Simulation summary

Li2AgAl (F-43m, no. 216); PET-MAD-S 1.6 (machine-learned potential) (remark: without LO-TO splitting); maximum zone-center phonon frequency (no LO-TO splitting): 402 cm^-1
barium sulphide (P63/mmc, no. 194); r²SCAN (remark: without LO-TO splitting); maximum zone-center phonon frequency (no LO-TO splitting): 234 cm^-1 [experiment: BaS (Fm-3m): highest zone-centre phonon = 150 cm⁻¹ (infrared reflection TO mode)]
InB4N5 (R3m, no. 160); PET-MAD-S 1.6 (machine-learned potential) (remark: without LO-TO splitting); maximum zone-center phonon frequency (no LO-TO splitting): 1167 cm^-1
ReMoO6 (P4mm, no. 99); r²SCAN (remark: without LO-TO splitting); maximum zone-center phonon frequency (no LO-TO splitting): 947 cm^-1
GeSiN2O (Cc); PBEsol (remark: without LO-TO splitting); maximum zone-center phonon frequency (no LO-TO splitting): 979 cm^-1
HfPb (Pm-3m); PBE (remark: without LO-TO splitting); maximum zone-center phonon frequency (no LO-TO splitting): 111 cm^-1
niobium disulphide, 2D form, +6% biaxial strain in its plane; MACE-MPA-0 (machine-learned potential) (remark: without LO-TO splitting); maximum zone-center phonon frequency (no LO-TO splitting): 341 cm^-1
wurtzite aluminium phosphide (P63mc, no. 186), -2.4% biaxial strain in the (11-20) plane; GFN1-xTB (tight binding) (remark: without LO-TO splitting); maximum zone-center phonon frequency (no LO-TO splitting): 396 cm^-1